Q: What does r2SCAN give for the (10-14) rhombohedral NaScS$_{2}$ surface (R-3m)?
A: The E$_{vac}$ − E$_{VBM}$ is 5.5 eV.

Task: estimate the PBE0 result for monoclinic HfO$_{2}$ (C2/m) (remark: without LO-TO splitting).
Answer: highest Γ-point phonon frequency 797 cm-1
Experimentally, HfO2 (P21/c) has a highest zone-centre phonon of 773 cm⁻¹ (Raman scattering).